DFT results

Task: estimate the r2SCAN meta-GGA result for Hf2MoN in Immm.
Answer: density of states within about 0.2 eV of the Fermi energy 0.621 states/eV per atom, mean Fermi speed 3.050 10⁵ m/s, unscreened plasma energy averaged over polarisation directions 3.498 eV and bulk resistivity × MFP, directional mean 14.89 10⁻¹⁶ Ω m²

Task: estimate the HSE06 hybrid DFT result for Li$_{2}$GeSe$_{3}$ in Imm2, orthorhombic.
Answer: computed E$_{gap}$ 1.52 eV

Q: What does GGA-PBEsol give for CaSrGe$_{2}$Se$_{4}$ in P2/m, monoclinic (under biaxial strain of -2.4% in the (001) plane)?
A: The energy relative to the unstrained structure is 7.811 meV atom⁻¹ and the mean in-plane stress (negative in compression) is -2.156 GPa.

Task: estimate the vdW-DF2 result for Ti$_{2}$MgC in R3m, rhombohedral (remark: doubtful: it includes the strain energy of another functional's geometry).
Answer: formation energy from the elements -0.47 eV per atom

Task: estimate the PET-MAD-S 1.6 (machine-learned potential) result for beta-silicon nitride in P6$_{3}$/m, hexagonal (under 6 GPa).
Answer: volume 10.1 Å³ per atom
When Si3N4 (P63/m) at ambient pressure is measured, the volume is 10.39 Å³/atom (200 K, diffraction).

Task: estimate the r²SCANh result for MgCdZn2Se4 in Amm2.
Answer: computed E$_{gap}$ 2.34 eV

Task: estimate the MACE-MPA-0 (machine-learned potential) result for Y2SiSe in I41/amd (remark: without LO-TO splitting).
Answer: highest Γ-point phonon frequency 291 cm^-1

Q: What does GGA-PBEsol give for Au$_{3}$Ni in P4/mmm, tetragonal (under biaxial strain of -3% in the (001) plane)?
A: The volume is 15.2 Å³ per atom.